orthorhombic copper germanate (Pmma), Ru dopant on a Ge site, 25% Ru substitution by r2SCANh (remark: not the ground state) -> calculated widest gap near the Fermi level 1.127 eV, calculated gap between filled and empty levels 1.127 eV, largest spin moment on one atom 0.733 μB; vs experimental value: undoped CuGeO3 (Pmma): optical gap = 3.5 eV (roughly, at an unstated temperature, from the absorption edge)
Ta₈Nb₂C₅ (P1̄) by DFT-r2SCAN -> density of states within about 0.4 eV of the Fermi level 0.270 states/eV per atom
YScAsTe (R3m), (11-20) surface, 6.0 Å film by DFT (LDA) -> density of states within about 0.2 eV of the Fermi level 0.682 states/eV per atom
Al5P2Sb3 (I-4m2) by DFT-HSE06 (remark: doubtful: it includes the strain energy of another functional's geometry) -> energy of formation -0.39 eV/atom
MgCd5Te6 (R3), Mn substituting for Cd (site 1 of 3), 1 in 10 by DFT-r2SCAN -> calculated widest gap near the Fermi level 1.447 eV, calculated gap between filled and empty levels 1.447 eV
Sr₃NbFe₂O₉ (P3̄m1), neutral Sr-site vacancy (site 2 of 2), 45-atom supercell by DFT-r2SCAN -> mean outward shift of the defect site's first shell of neighbours 0.086 Å, largest shift of a host atom 0.096 Å
La₂IrPt₃Ga₄ (C222), Si dopant on a Ga site (site 3 of 3), on 1 of 12 sublattice sites by PET-OMat-S (machine-learned potential) -> substitution energy -0.80 eV
(112̄0) RuCo₃ surface (P6̄m2), 3.8 Å thick film by MACE-MPA-0 (machine-learned potential) -> surface energy 2.58 J/m2
TiWNiCu (P4mm) by DFT (LDA) (remark: doubtful: the average over energy may be far from the value at the Fermi level itself, and can even change the other way) -> density of states within about 0.4 eV of the Fermi level 0.928 states/eV per atom
TiMo (Pmmn), neutral Ti vacancy (next to 8 Mo and 6 Ti), 32-atom cell, Ti-rich by SevenNet-l3i5 (machine-learned potential) -> defect formation energy 2.73 eV
RbPd₂F₅ (Imma), neutral Rb-site vacancy, 32-atom supercell by DFT-r2SCAN -> density of states within about 0.4 eV of the Fermi level 0.500 states/eV per atom
Sb4Se3Te3 (Cm), sheet, 1 layer by rev-vdW-DF2 (remark: doubtful) -> electron affinity 4.76 eV